rhombohedral Ba3Lu4O9 (barium lutetium oxide) (R32)
functional: HSE06
calculated minimum direct band gap: 4.77 eV
density ρ: 8.02 g/cm^3
E_hull (compound itself excluded from the hull): 10 meV atom⁻¹
measured: Ba3Lu4O9 (R3): band gap 5.64 eV (powder, diffuse reflectance)

Ag7Hg(AsO4)(SO4)Te2 (P21)
functional: r²SCAN
density ρ: 7.10 g/cm^3
E_hull (compound itself excluded from the hull): 33 meV atom⁻¹
energy of cohesion: 3.38 eV per atom

orthorhombic LiSrSb (lithium strontium antimonide) (Pnma)
functional: r²SCAN
total magnetic moment per atom: 0.00 μB per atom

monoclinic KCu3Zr2O6 (potassium copper zirconium oxide) (C2/m)
functional: r²SCAN
E_form: -2.22 eV per atom

Ca2SnO4 (Pbam)
functional: r²SCAN
density ρ: 4.79 g/cm^3
E_hull (compound itself excluded from the hull): -26 meV atom⁻¹
energy of cohesion: 5.42 eV per atom

triclinic RhMg2Cs2Sb3O12 (P-1)
functional: r²SCAN
total magnetic moment per atom: 0.00 μB per atom

orthorhombic Nb-Cu-Ag compound Nb3Cu2Ag2 (Fmmm), (0 0 1)-oriented surface
functional: r²SCAN
work function: 4.16 eV

NiZn3 (I4/mmm)
functional: r²SCAN
density ρ: 8.42 g/cm^3
E_hull (compound itself excluded from the hull): 33 meV atom⁻¹
energy of cohesion: 2.44 eV per atom
total density of states (TDOS) at EF: 0.26 per eV per atom

tetragonal LiCaCdBF8 (I-4m2), (1 1 2)-oriented surface
functional: r²SCAN
surface energy per unit area: 0.48 J/m^2

orthorhombic Ca3Mo2O9 (calcium molybdenum oxide) (Pnma)
functional: HSE06
calculated energy band gap: 4.09 eV

SrGeN2 (P21/c)
functional: r²SCAN
total magnetic moment per atom: 0.00 μB per atom

K3AuO2 (P41212)
functional: r²SCAN
bulk modulus B: 31 GPa